At the GW (G₀W₀@PBE) level, α-GeTe [R3m] (+1.6% biaxial strain in the (0001) plane) shows a theoretical minimum direct band gap of 0.643 eV.
At the r²SCAN level, CaIn$_{2}$Si$_{2}$ [P4mm, #99] (remark: doubtful) shows a DOS near E$_{F}$ (about ±0.2 eV) of 0.145 states/eV per atom.
At the PBEsol level, TiSi3O8 [C2] (remark: doubtful) shows a cell parameter a of 7.308 Å and a c of 7.344 Å.
At the PBE level, ordered CuS$_{0.75}$Se$_{0.25}$ [P3m1, #156] shows a theoretical density of 4.821 g cm⁻³, a mean NN distance of 2.266 Å, a cell parameter a of 3.691 Å, a c of 12.53 Å and a mean Cu-site bond distance (CN = 4) of 2.294 Å.
At the PBE level, PbMgSeTe [R3m] shows a wavenumber of the lowest-lying optical phonon at the Brillouin zone centre (negative if imaginary) of 57.52 cm^-1.
According to PBE+D3(BJ), ordered Ta$_{0.75}$Nb$_{0.25}$S$_{2}$ [Pmm2, #25] (+1% biaxial strain in the (010) plane) has a mean atomic volume of 18.6 Å3/atom.
According to rev-vdW-DF2, InSb$_{3}$Se$_{3}$Te$_{3}$ [R3m, #160] has a formation energy of -0.25 eV atom⁻¹.
At the CHGNet 0.3.0 (machine-learned potential) level, ordered CdS$_{0.875}$Se$_{0.125}$ [P2/m, #10] shows a mean atomic volume of 21.5 Å3/atom.
According to PET-OMat-S (machine-learned potential), barium pernitride (BaN$_{2}$) [C2/c, #15] (-2.4% uniaxial strain along [100]) has a mean atomic volume of 19.2 Å3/atom. Measurements on unstrained BaN2 (C2/c) find a volume of 18.37 Å³/atom (295 K, diffraction).
At the PBE level, CsCl-type SiRu shows a DOS near E$_{F}$ (about ±0.2 eV) of 0.148 states/eV per atom, a Drude plasma energy ħω_p averaged over directions of 5.701 eV and a (ρλ)_avg over directions of 16.93 10⁻¹⁶ Ω m².
According to PBEsol, RuCuAl2 [Cmme] (+1.2% uniaxial strain along [100]) has a mean atomic volume of 13.2 Å3/atom.
According to PBE, PbSnSeTe [P4/mmm, #123] (+2.4% biaxial strain in the (001) plane) has a cell parameter a of 4.589 Å, a c of 6.280 Å, a theoretical density of 6.684 g cm⁻³, a mean NN distance of 3.140 Å, a d$_{min}$(Sn–first shell) of 3.140 Å and a longest Sn–neighbour distance in the first coordination sphere of 3.245 Å.
According to r²SCAN, L10 NiFe (started as Cmmm) (remark: doubtful: it includes the strain energy of another functional's geometry) has a formation energy of -0.10 eV atom⁻¹.
At the HSE06 level, stranskiite (CuZn$_{2}$As$_{2}$O$_{8}$) (+2.25% biaxial strain in the (010) plane) shows a net spin moment of 0.08 Bohr magnetons per atom.
At the PBEsol level, Ag$_{5}$Ti$_{2}$F$_{13}$ [C2/m, #12] shows a cell parameter a of 11.23 Å, a b of 5.734 Å, a c of 8.367 Å, a theoretical density of 5.459 g cm⁻³, a mean NN distance of 2.054 Å and a β (conventional cell) of 95.32 degrees.
According to PBE, HfSeN$_{2}$S [I-4m2, #119] has a mean atomic volume of 16.0 Å3/atom.